Simulation summary

Experimentally, PbZrO3 (Pbam) has a volume of 14.27 Å³/atom (100 K, diffraction). GGA-PBEsol gives tetragonal PbZrO3 (I4/m) a cell volume per atom of 17.0 A^3/atom.
PET-OMat-S (machine-learned potential) predicts that monoclinic TaNi3GeSi3 (Pm) (biaxially strained by +0.75% in the (001) plane) has a cell volume per atom of 13.7 A^3/atom.
MEAM (force field) gives orthorhombic Mn2CoNi (Pmmm) (biaxially strained by +2% in the (001) plane) a cell volume per atom of 11.8 A^3/atom.
GGA-PBEsol predicts that ScInAl2O6 (R3) (-1% biaxial strain in the (10-10) plane) has a cell volume per atom of 9.9 A^3/atom.
GGA-PBE gives orthorhombic Ba2ZnBiSb (Ima2) (biaxially strained by +1.2% in the (100) plane) a cell volume per atom of 38.5 A^3/atom.
Experiment gives unstrained CsPbF3 (Pm-3m) a volume of 21.77 Å³/atom (diffraction). PET-MAD-S 1.6 (machine-learned potential) predicts that cubic CsPbF3 (Pm-3m) (-1.5% uniaxial deformation along [001]) has a cell volume per atom of 22.3 A^3/atom.
rev-vdW-DF2 gives GaAlNAs (P3m1) (+4.5% uniaxial strain along [1-100]) a cell volume per atom of 17.4 A^3/atom.
rVV10 gives orthorhombic W3MoSe8 (Imm2) (-1.5% uniaxial deformation along [001]) a cell volume per atom of 21.2 A^3/atom.
GGA-PBE gives delafossite LuAgO2 (R-3m) a cell volume per atom of 16.1 A^3/atom.
PET-OMAD-S (machine-learned potential) predicts that monoclinic SiGe (Pm) (biaxially strained by +2% in the (001) plane) has a cell volume per atom of 21.9 A^3/atom.
PET-OMat-S (machine-learned potential) gives monoclinic SnGeSb2Te5 (Cm) a cell volume per atom of 33.7 A^3/atom.
As measured, VN (Fm-3m) has a volume of 8.82 Å³/atom (293 K, diffraction). r2SCAN+rVV10 gives cubic VN (Fm-3m) a cell volume per atom of 8.6 A^3/atom.
GGA-PBE gives trigonal TaNbN (P3m1) (+0.5% uniaxial deformation along [0001]) a cell volume per atom of 13.7 A^3/atom.
MACE-MPA-0 (machine-learned potential) gives InAl2As2Sb (Imm2) (-3% uniaxial strain along [001]) a cell volume per atom of 27.0 A^3/atom.
GGA-PBEsol predicts that tetragonal Mn3Fe3Co2 (P-4m2) (remark: doubtful) has a cell volume per atom of 11.0 A^3/atom.
GGA-PBE gives monoclinic WTa2Ge2Si4 (C2) a cell volume per atom of 14.9 A^3/atom.